DFT results

Within r²SCAN, Fe₅IrSi₂ [P4̄m2, #115] is found to have a magnetization M of 1.46 μB/atom. MnCoGe [Ima2, #46] was studied in r²SCAN, where its magnetization M equals 1.45 μB/atom. In experiments on MnCoGe (Pnma), the net moment is 1.29 μB/atom. Within r²SCAN+rVV10, Ba₄PdAu [C2/c, #15] is found to have a magnetization M of 0.07 μB/atom. Within r²SCAN, FeCo2GaN [P4/mmm] is found to have a magnetization M of 0.00 μB/atom. Within r²SCAN, Ti₂CoIn [C2/m, #12] is found to have a magnetization M of 0.00 μB/atom. Within r²SCAN, Hf2Co2Ir [P4/mbm] is found to have a magnetization M of 0.00 μB/atom. Within r²SCAN, MnPt₅Cu₄ [Pmma, #51] is found to have a magnetization M of 0.00 μB/atom. LaCo5P2 [Immm] was studied in r²SCAN, where its magnetization M equals 0.30 μB/atom. Eu₃Rh₄Pb₁₃ [Pm3̄n, #223] was studied in r²SCAN, where its magnetization M equals 0.35 μB/atom. Rh₂MnIn [P4/mmm, #123] was studied in r²SCAN, where its magnetization M equals 1.18 μB/atom. EuPtCd [Pnma, #62] was studied in r²SCAN, where its magnetization M equals 2.33 μB/atom. Rb3Mg2USe6 [C2/m] was studied in r²SCAN+rVV10, where its magnetization M equals 0.00 μB/atom. Within r²SCAN, Pu₂TcAu [P4/mmm, #123] is found to have a magnetization M of 2.50 μB/atom. Within r²SCAN, Sr₂Ca [Cmcm, #63] is found to have a magnetization M of 0.00 μB/atom. C13H16ClCuN3O3 [P-1] was studied in r²SCAN+rVV10, where its magnetization M equals 0.00 μB/atom. CaFeHf2N4 [Cmcm] was studied in r²SCAN, where its magnetization M equals 0.00 μB/atom. ZrCu3Al2 [P6/mmm] was studied in r²SCAN, where its magnetization M equals 0.09 μB/atom. Within r²SCAN+rVV10, LiTlPu₂Te₄ [Cm, #8] is found to have a magnetization M of 0.62 μB/atom. Y3MgCo8 [R3m] was studied in r²SCAN, where its magnetization M equals 0.82 μB/atom. Ca₂CoWO₆ [C2/m, #12] was studied in r²SCAN+U, where its magnetization M equals 0.00 μB/atom. Ag₂NiRhF₈ [P2/m, #10] was studied in r²SCAN+U, where its magnetization M equals 0.08 μB/atom. Au(AsF₆)₂ [P1̄, #2] was studied in r²SCAN+rVV10, where its magnetization M equals 0.00 μB/atom. K₃Ca₂RhO₆ [C2/m, #12] was studied in r²SCAN, where its magnetization M equals 0.00 μB/atom. Within r²SCAN+U, Zn₂MnSbO₆ [P1, #1] is found to have a magnetization M of 0.00 μB/atom.